Computed values

We ran DFT-r2SCAN on Ge$_{5}$Si (space group P$\bar{3}$m1) (remark: without LO-TO splitting) and found that its highest-frequency Γ mode without LO–TO splitting is 399 1/cm. When rubidium niobate (space group Pm) (keeping the KNbO$_{3}$ lattice) is calculated with DFT-PBEsol (remark: without LO-TO splitting), the highest-frequency Γ mode without LO–TO splitting is 561 1/cm. When CaSrNF (space group R3m) is calculated with SevenNet-0 (machine-learned potential) (remark: without LO-TO splitting), the highest-frequency Γ mode without LO–TO splitting is 419 1/cm. We ran SevenNet-l3i5 (machine-learned potential) on InAl$_{5}$ (space group C2/m) (remark: without LO-TO splitting) and found that its highest-frequency Γ mode without LO–TO splitting is 255 1/cm. When SrZrO$_{2}$Te (space group P4/mmm) is calculated with DFT-PBEsol (remark: without LO-TO splitting), the highest-frequency Γ mode without LO–TO splitting is 327 1/cm. When carbon (space group Fd$\bar{3}$m) ((001) biaxial strain, ε = -1%) is calculated with DFT-PBEsol (remark: without LO-TO splitting), the highest-frequency Γ mode without LO–TO splitting is 1331 1/cm. Experiment gives unstrained C (diamond, Fd-3m) a highest zone-centre phonon of 1332 cm⁻¹ (single crystal, T2g, Raman). We ran PET-MAD-S 1.6 (machine-learned potential) on MgZnO2 (space group Pmn21) (-2.4% uniaxial strain along [001]) (remark: without LO-TO splitting) and found that its highest-frequency Γ mode without LO–TO splitting is 633 1/cm. We ran PET-MAD-S 1.6+D3(BJ) (machine-learned potential) on TaMo₂ReS₈ (space group Pmm2) (remark: without LO-TO splitting) and found that its highest-frequency Γ mode without LO–TO splitting is 441 1/cm. We ran PET-OMat-S+D3(BJ) (machine-learned potential) on MgZnSe$_{2}$ (space group P6$_{3}$mc) (remark: without LO-TO splitting) and found that its highest-frequency Γ mode without LO–TO splitting is 334 1/cm. We ran DFT-PBEsol on gadolinium oxyselenide (space group I4/mmm) (remark: without LO-TO splitting) and found that its highest-frequency Γ mode without LO–TO splitting is 523 1/cm. We ran SevenNet-0 (machine-learned potential) on MgHgSeTe (space group R3m) (remark: without LO-TO splitting) and found that its highest-frequency Γ mode without LO–TO splitting is 228 1/cm. We ran DFT (LDA) on Mo3Ag (space group Pm-3n) (remark: without LO-TO splitting) and found that its highest-frequency Γ mode without LO–TO splitting is 240 1/cm. When titanium dioxide (space group P4$_{2}$/nmc) is calculated with PET-OMAD-S (machine-learned potential) (remark: without LO-TO splitting), the highest-frequency Γ mode without LO–TO splitting is 651 1/cm. Experiment gives TiO2 (rutile, P42/mnm) a highest zone-centre phonon of 826 cm⁻¹ (Raman). We ran PET-MAD-S 1.6 (machine-learned potential) on beta-germanium nitride (space group P6$_{3}$/m) (remark: without LO-TO splitting) and found that its highest-frequency Γ mode without LO–TO splitting is 900 1/cm. Experiment gives Ge3N4 (Fd-3m) a highest zone-centre phonon of 854 cm⁻¹ (polycrystal, Raman). We ran DFT (LDA) on ZrSiC2 (space group P63mc) (remark: without LO-TO splitting) and found that its highest-frequency Γ mode without LO–TO splitting is 820 1/cm. When Al$_{3}$InN$_{4}$ (space group P$\bar{4}$3m) (at a pressure of 3 GPa) is calculated with DFT-PBE (remark: without LO-TO splitting), the highest-frequency Γ mode without LO–TO splitting is 677 1/cm. When MgAgP (space group P$\bar{6}$2m) is calculated with DFT (LDA) (remark: without LO-TO splitting), the highest-frequency Γ mode without LO–TO splitting is 316 1/cm. When rock-salt potassium chloride (space group Fm$\bar{3}$m) (at a pressure of 8 GPa) is calculated with optB88-vdW (remark: without LO-TO splitting), the highest-frequency Γ mode without LO–TO splitting is 234 1/cm. Experimentally, KCl (Fm-3m) at ambient pressure has a highest zone-centre phonon of 145.4 cm⁻¹. When CdZnO$_{2}$ (space group P3m1) (at a pressure of 10 GPa) is calculated with PBE+U (remark: without LO-TO splitting), the highest-frequency Γ mode without LO–TO splitting is 592 1/cm. When TiNbSe$_{4}$ (space group P$\bar{4}$m2) is calculated with MACE-MPA-0 (machine-learned potential) (remark: without LO-TO splitting), the highest-frequency Γ mode without LO–TO splitting is 181 1/cm. When a sheet of NiO (+2% biaxial strain in its plane) is calculated with DFT-PBE (remark: without LO-TO splitting), the highest-frequency Γ mode without LO–TO splitting is 373 1/cm. We ran GFN1-xTB (tight binding) on Al2AsP (space group P3m1) (-1.5% biaxial strain in the (10-10) plane) (remark: without LO-TO splitting) and found that its highest-frequency Γ mode without LO–TO splitting is 406 1/cm. When Al$_{2}$SeS (space group P$\bar{6}$m2) (keeping the Ga$_{2}$SeS lattice) is calculated with PBE+D3(BJ) (remark: without LO-TO splitting), the highest-frequency Γ mode without LO–TO splitting is 477 1/cm. We ran PET-OMAD-S (machine-learned potential) on WMoSe$_{6}$ (space group P4mm) (remark: without LO-TO splitting) and found that its highest-frequency Γ mode without LO–TO splitting is 359 1/cm.